r²SCAN predicts that InPaO4 [I41/a] has a formation enthalpy of -3.00 eV atom⁻¹. r²SCAN gives SrRhIrO6 [P-31c] a formation enthalpy of -1.39 eV atom⁻¹. r2SCAN+U gives PtCo$_2$SrO$_6$ [P312] a formation enthalpy of -1.53 eV atom⁻¹. r2SCAN+U gives infinite-layer NiNdO$_2$ an average volume per atom of 12.7 A^3/atom. Experimentally, NiNdO2 (P4/mmm) has a volume of 12.61 Å³/atom (diffraction). r2SCAN+U predicts that MoCsP$_2$O$_7$ [P2$_1$/c] has a mass per unit volume of 4.00 g/cc and an energy relative to competing phases of -50 meV atom⁻¹. r2SCAN+rVV10 gives In2SnTe4 [I422] a magnetic moment per atom of 0.00 μB per atom. r²SCAN predicts that NiMgGe [Pnma] has an energy liberated on incorporation of O$_2$ of 10.77 eV per molecule and an O$_2$ uptake by weight in the first reaction step of 10.3 %. r²SCAN gives Gd$_2$SiS [I4$_1$/amd] a formation enthalpy of -1.55 eV atom⁻¹. r²SCAN predicts that PaAlBa$_2$O$_6$ [Fm$\bar{3}$m] has a magnetic moment per atom of 0.00 μB per atom. r2SCAN+U predicts that NiCs$_2$O$_3$ [Cmcm] has a formation enthalpy of -1.10 eV atom⁻¹. GGA-PBE gives Cu2MgMn3O8 [R-3m] an average volume per atom of 10.3 A^3/atom. r²SCAN gives Ba4PbBiO8 [C2/m] an average volume per atom of 18.1 A^3/atom. r²SCAN gives CuKF$_5$ [P$\bar{1}$] a formation enthalpy of -1.88 eV atom⁻¹. HSEsol gives K3Cu3P2 [R-3m] a formation enthalpy of -0.39 eV atom⁻¹. r2SCAN+rVV10 gives RbCsO [P4/nmm] a magnetic moment per atom of 0.00 μB per atom. r2SCAN+U gives RuCrCl$_6$ [R$\bar{3}$] (remark: the magnetic order is undecided) a highest magnetic moment on any atom of 2.75 μB, a saturation magnetization of 0.12 T, a magnitude of the spin polarization at the Fermi level of 100 % and an energetic preference for ferromagnetism over the lowest-lying alternative ordering of 0.0 meV per magnetic atom. r2SCAN+U predicts that CrF3 [R-3c] has a formation enthalpy of -3.04 eV atom⁻¹. When it is measured, the formation enthalpy is -265.2 kcal/mol, or -2.875 eV/atom (298 K). r²SCAN gives lithium metatitanate (Li$_2$TiO$_3$) [P3$_1$12] a computed bandgap of 3.01 eV. r²SCAN predicts that Zr5MnIn3 [P63/mcm] has a highest magnetic moment on any atom of 4.35 μB, a saturation magnetization of 0.00 T, a magnitude of the spin polarization at the Fermi level of 0.0 % and an energetic preference for ferromagnetism over the lowest-lying alternative ordering of -106 meV per magnetic atom. r2SCAN+rVV10 predicts that SnNiAs$_2$O$_6$ [R3] has a highest magnetic moment on any atom of 1.63 μB, a saturation magnetization of 0.00 T and an energetic preference for ferromagnetism over the lowest-lying alternative ordering of -8.1 meV per magnetic atom. r²SCAN gives ordered GaSe$_{0.75}$S$_{0.25}$ [P3m1] a magnetic moment per atom of 0.00 μB per atom. r2SCAN+U predicts that MnFeO2 [P4/mmm] has a formation enthalpy of -1.68 eV atom⁻¹. r2SCAN+rVV10 gives Mg2Al2Se5 [P-3m1] a magnetic moment per atom of 0.00 μB per atom. DD-r2SCANH predicts that high-temperature cubic potassium perchlorate has a DD-r²SCANH E$_g$(min. direct) − E$_g$(fundamental) of 0.00 eV.